Experimentally, CsAuBr3 (I4/mmm) has a band gap of 1.6 eV (optical measurement). HSE06@PBE predicts that tetragonal CsAuBr3 perovskite (I4/mmm) has a theoretical band gap of 0.77 eV.
Experiment gives unstrained NaF (Fm-3m) a band gap of 11.5 eV (approximate). GW (G₀W₀@PBEsol) gives rock salt NaF (-2% uniaxial strain along [110]) a theoretical band gap of 10.66 eV.
DFT (PBE) gives IrAgCu2 (P4/mmm) a theoretical band gap of 0.00 eV.
Experimentally, AlN (P63mc) has a band gap of 6.2 eV (wurtzite, 298 K). DFT (PBE) predicts that wurtzite AlN (P63mc) has a theoretical band gap of 4.32 eV.
BLYP predicts that MgGa2GeN4 (I-4) has a theoretical band gap of 2.12 eV.
Experimentally, unstrained BN (cubic (zincblende), F-43m) has a band gap of 6.0 eV (indirect). TPSS gives zinc blende BN (+2.4% uniaxial strain along [110], other dimensions held) a theoretical band gap of 4.19 eV.
Measurements on Ga (Cmce) at ambient pressure find a band gap of 0 eV (a metal, no gap). DFT (PBEsol) predicts that Ga-I (at 5 GPa) has a theoretical band gap of 0.00 eV.
In the lab, unstrained SiO2 (P42/mnm) shows an optical gap of 8.75 eV (single crystal, 290 K, optical absorption threshold). GW (G₀W₀@PBE) predicts that rutile-type SiO2 (+1% uniaxial strain along [100]) has a theoretical band gap of 8.32 eV.
When ZnO (F-43m) is measured, the band gap is 3.27 eV (zinc blende). r2SCAN meta-GGA gives zinc blende ZnO a theoretical band gap of 1.12 eV.
When unstrained CsAu (Pm-3m) is measured, the optical gap is 2.6 eV (optical absorption). PBEsol+D3(BJ) gives CsAu (Pm-3m) (+1% biaxial strain in the (001) plane) a theoretical band gap of 0.58 eV.
Measurements on unstrained BP (F-43m) find a band gap of 2.0 eV (300 K). HSE06 hybrid DFT gives zinc blende BP (-1% uniaxial strain along [111]) a theoretical band gap of 2.05 eV.
HSE06 hybrid DFT predicts that CaMg2Bi2 (P-3m1) has a theoretical band gap of 1.09 eV.
Experimentally, LiZnP (F-43m) has a band gap of 2.04 eV (half-Heusler). DFT (PBEsol) gives Nowotny–Juza LiZnP a theoretical band gap of 1.15 eV.
In the lab, CuGaO2 (phase not stated) shows an optical gap of 3.6 eV (direct absorption edge, at F and L points). HSE06 hybrid DFT predicts that 2H-CuGaO2 has a theoretical band gap of 2.46 eV.
DFT (PBE) gives antifluorite Na2Te (-3% uniaxial strain along [001], other dimensions held) a theoretical band gap of 2.08 eV.
LDA (VWN) gives Ga2AlP3 (P3m1) (on the lattice of Ga2AlAs3) a theoretical band gap of 0.97 eV.
When MgSnO3 (phase not stated) is measured, the optical gap is 3.38 eV (film, direct allowed, spray-deposited from 1:1 Mg:Sn solution, annealed at 500 C, Tauc plot). HSEsol gives ilmenite MgSnO3 a theoretical band gap of 4.33 eV.
HSE06@PBE gives Li2MgZnAs2 (P-4m2) a theoretical band gap of 1.81 eV.
revPBE gives LuAuGe (P63mc) (at 8 GPa) a theoretical band gap of 0.00 eV.
In the lab, MgGeN2 (Pna21) shows a band gap of 4.28 eV (film, optical transmittance). HSE06@PBE predicts that MgGeN2 (R-3m) (+1.5% biaxial strain in the (0001) plane) has a theoretical band gap of 3.45 eV.
HSEsol gives SnHgS2 (P-4m2) a theoretical band gap of 0.52 eV.
In experiments on unstrained TlInTe2 (I4/mcm), the band gap is 0.86 eV (indirect). HSE06 hybrid DFT predicts that TlSe-type TlInTe2 (on the lattice of TlInSe2) has a theoretical band gap of 0.39 eV.
revPBE gives inverse perovskite Sc3AlN a theoretical band gap of 0.00 eV.
In the lab, InP (F-43m) shows a band gap of 1.35 eV (cubic (-43m)). DFT (PBEsol) predicts that cubic InP (F-43m) has a theoretical band gap of 0.57 eV.
DFT-LDA predicts that KMgAs (P4/nmm) has a theoretical band gap of 1.07 eV.
HSE06 hybrid DFT predicts that antifluorite K2Se (at 2 GPa) has a theoretical band gap of 3.21 eV.
DFT (PBE) predicts that AgPb3 (Pm-3m) has a theoretical band gap of 0.00 eV.
In experiments on Mg0.5Zn0.5O (alloy), the band gap is 4.5 eV (film, metastable solid solution). GW (G₀W₀@PBE) gives MgZnO2 (P4/mmm) a theoretical band gap of 3.49 eV.
In the lab, NaSbO3 (R-3) shows a band gap of 3.6 eV (ilmenite). DFT (PBEsol) gives ilmenite NaSbO3 a theoretical band gap of 2.79 eV.
Experiment gives TaAl3 (I4/mmm) at ambient pressure a band gap of 0 eV (metallic, no gap). rev-vdW-DF2 predicts that D022 TaAl3 (I4/mmm) (at 3 GPa) has a theoretical band gap of 0.00 eV.
Measurements on Ga0.5In0.5Sb (alloy, F-43m) find a band gap of 0.43 eV. LAK predicts that CuAu-ordered InGaSb2 has a theoretical band gap of 0.00 eV.
When unstrained Lu (P63/mmc) is measured, the band gap is 0 eV (a metal, no gap). DFT (PBEsol) predicts that Lu (P63/mmc) (+1% biaxial strain in the (0001) plane) has a theoretical band gap of 0.00 eV.